DFT results

r2SCAN meta-GGA gives Li5VO4F (Cm) a magnetic moment of 0.00 μB per atom.
DFT (PBE) predicts that CsBaBe₄As₄ (P4/mmm) has a volume of 21.1 Å³ per atom.
r2SCAN meta-GGA predicts that KCuFe₂S₄ (I4̄m2) has a theoretical band gap of 0.52 eV.
r2SCAN meta-GGA gives LiPt₂Ga (I4/mmm) a volume of 13.6 Å³ per atom.
r2SCAN meta-GGA predicts that MgCo₂Ni₂Ga₃ (P4/nmm) has a magnetic moment of 0.00 μB per atom.
r2SCAN meta-GGA gives Mn₃PN₄ (P4̄3m) a theoretical band gap of 0.00 eV.
r2SCAN meta-GGA gives EuBe₃O₄ (P6̄2c) a largest atomic moment of 6.77 μB, a magnetisation of 1.01 T and a lead of parallel spins over the best other order of 2 meV per magnetic atom.
DD-RSH-CAM predicts that NaBC (R3m) has a theoretical band gap of 0.80 eV.
DFT (PBE) predicts that Rh2As3 (Pbcn) has a theoretical band gap of 0.00 eV.
r2SCAN meta-GGA gives Si₃KrO₆ (R3̄m) a density of 2.84 g/cm³, an energy above competing phases of 55 meV/atom and a cohesive energy of 5.77 eV/atom.
r2SCAN meta-GGA gives IrOsO₄ (Pmmm) a magnetic moment of 0.00 μB per atom.
r2SCAN meta-GGA predicts that GaTaF₆ (R3̄) has a magnetic moment of 0.00 μB per atom.
r2SCAN meta-GGA predicts that SrB₃PO₈ (P3) (no spin) has a formation energy of -2.69 eV per atom.
DFT (PBE) gives LiLa₄RhSi₄ (P2₁/m) a magnetic moment of 0.06 μB per atom.
r2SCAN meta-GGA gives Li4Rh9Zn3Ga2 (P-3m1) a magnetic moment of 0.00 μB per atom.
r2SCAN+rVV10 predicts that SrFe₂P₂ (I4/mmm) has a magnetic moment of 0.00 μB per atom.
HSE06 hybrid DFT predicts that InCrO2 (R-3m) has a band gap by HSE06 of 0.00 eV.
r2SCAN meta-GGA predicts that Na₂BaSi₂O₆ (P2₁) has a magnetic moment of 0.00 μB per atom.
r2SCAN meta-GGA gives LuCo₃Be₂ (P6/mmm) a formation energy of -0.23 eV per atom.
r2SCAN meta-GGA gives BiHgS2Br (C2/m) a theoretical band gap of 1.49 eV.
r2SCAN meta-GGA gives AlB2-type MoB₂ a bulk modulus of 314 GPa. When MoB2 (P6/mmm) is measured, the bulk modulus is 317 GPa (powder, synchrotron XRD in a diamond anvil cell to 32.1 GPa).
HSE06 hybrid DFT predicts that NaMgAlF6 (R3) has a theoretical band gap of 9.63 eV.
DFT (PBE) predicts that NaMoH₅ (P4/nmm) has a formation energy of 0.00 eV per atom.
r2SCAN+U predicts that Co₂V₃O₈ (R3̄) has a volume of 10.9 Å³ per atom.